Calculated properties

- CoFe7 (P-6m2, no. 187): MACE-MPA-0 (machine-learned potential) incompressibility 34 GPa
- α-MnS: DFT (PBE) (remark: not the ground state) incompressibility 54 GPa [experimental value: bulk modulus 72 GPa]
- Al3AsSb2 (I-4m2): PBE+D3 incompressibility 57 GPa
- wurtzite InSb (P63mc): DFT (PBE) incompressibility 36 GPa [experimental value: InSb (F-43m): bulk modulus 48.1 GPa (single crystal, 0 K, ultrasonic pulses)]
- Sb2Te3 (R-3m, no. 166): PBE+D3(BJ) incompressibility 40 GPa [experimental value: bulk modulus 44.8 GPa (single crystal)]
- TiSiO4 (P-421m, no. 113): rigid-ion Morse (force field) incompressibility 259 GPa
- Ta4Co7Ag (C2/m): PET-OMat-S (machine-learned potential) incompressibility 203 GPa
- rutile HfO2 (P42/mnm, no. 136): DFT (PBE) incompressibility 217 GPa [experimental value: HfO2 (PbCl2 type, Pnma): bulk modulus 340 GPa]
- Al2In (P-3m1, no. 164): DFT (PBE) incompressibility 53 GPa
- TiCr3N4 (Pm-3m): PET-OMat-S (machine-learned potential) (remark: not the ground state) incompressibility 253 GPa
- AlIn2Sb3 (P-3m1, no. 164): DFT (PBEsol) incompressibility 59 GPa
- CsCl-type LiMg: DFT (PBEsol) incompressibility 27 GPa